First-principles data

MnAu₅Cu [P4/mmm], neutral Cu-on-Au antisite (11-fold site), pure-element reservoirs, 28-atom supercell by MS0 (remark: doubtful: it includes the strain energy of another functional's geometry) → formation energy 0.40 eV
RbCdBiBrCl₅ [P1] by PBEsol → volume 33.4 Å³/atom
(110) Au₂Cu₈Ge surface [C2/m], 9.6 Å thick layer by PBEsol → surface energy 1.49 J/m2
SnTeS₄ [C2/m] by MACE-MPA-0+D3(BJ) (machine-learned potential) → volume 23.3 Å³/atom
EuTiO3Cl [C2/m], (100) surface, 9.3 Å film by PBEsol → surface energy 0.94 J/m2
Sb₂SeTe₂ [P2/m], free-standing 2D crystal, 1-layer slab by HSE06+D3 → computed band gap 0.92 eV; vs experiment: bulk Sb2SeTe2 (R-3m): band gap 0.34 eV (296 K, optical transmission)
Nb₁₃W₃ [Amm2], neutral vacancy on the Nb sublattice (site 7 of 7), 32-atom cell, Nb-rich growth conditions by r2SCAN → formation energy 2.89 eV
M'-type lutetium tantalate, substitutional Nb impurity at the Lu site, substitution level 1/4 by r2SCAN → substitution energy 4.83 eV
YCrPt₆ [P4/mmm], neutral Y-on-Pt antisite (next to 8 Pt and 4 Y), supercell size: 32 atoms by PBEsol → density of states within about 0.4 eV of the Fermi level 0.846 states/eV per atom, spin polarisation near the Fermi level 49.76 %, net spin moment of the cell 9.961 μB, largest spin moment on one atom 2.679 μB
Zr₃O [R-3c] by PBEsol → volume 17.4 Å³/atom; vs experiment: volume 17.83 Å³/atom (diffraction)
Ti5Se8 [C2/m] by HSE12s → density of states within about 0.4 eV of the Fermi level 0.429 states/eV per atom
Fe₅NiIr₅Ga [P1] by PBEsol (remark: not the ground state) → density of states within about 0.4 eV of the Fermi level 1.158 states/eV per atom, spin polarisation near the Fermi level 1.26 %, largest spin moment on one atom 2.520 μB, energy of mixing from Fe5Ni6Ga and Fe5Ir6Ga in the C2/m structure 7.945 meV/atom
PtSnS [Pca2₁] by HSE06 → formation energy -0.70 eV/atom
CoTi2Ge2 [P4/mbm], (100) surface, 12.1 Å film by LDA → work function 3.92 eV
W₃MoSe₄Te₄ [P-6m2], neutral vacancy on the Se sublattice (next to 3 Mo), supercell size: 48 atoms by HSE06 (remark: doubtful: the run may have ended in a false, metastable or unconverged electronic or spin state) → computed gap between filled and empty levels 0.000 eV, net spin moment of the cell 0.500 μB, largest spin moment on one atom 0.189 μB
MgHg₂ZnS₄ [R3m], substitutional Au impurity at the Zn site, substitution level 1/4 by HISS → computed widest gap near the Fermi level 0.874 eV, computed gap between filled and empty levels 0.459 eV, largest spin moment on one atom 0.340 μB
Ru4Al3B2 [P4/mmm], neutral B vacancy, 36-atom cell, from the pure elements by HSE06 (remark: doubtful: it includes the strain energy of another functional's geometry) → formation energy 2.15 eV
Sc₆AlN₇ [R-3], substitutional O impurity at the N site (next to 6 Sc), substitution level 1/14 by LDA (remark: doubtful: it includes the strain energy of another functional's geometry) → substitution energy -3.11 eV
Ca₂Mg₃Ga [R-3m] by PBEsol → bulk modulus 35 GPa
MgBeSi2As4 [I-4] by HSE06 → computed band gap 1.80 eV
Na2ThF6 [P-31m], neutral F vacancy, 27-atom cell by PBEsol0 → computed widest gap near the Fermi level 6.683 eV, computed gap between filled and empty levels 2.037 eV, net spin moment of the cell 1 μB, largest spin moment on one atom 0.229 μB
K3Cu2F7 [I4/mmm], neutral K vacancy (12-fold site), 24-atom cell, from the pure elements by r2SCAN → formation energy 4.59 eV
ZrPd2Cu [Pmmn], (100) surface, 4.6 Å film by HSE06 → work function 4.50 eV
CdZnS2 [Cm], (010) surface, 9.8 Å film by PBEsol → electron affinity 4.10 eV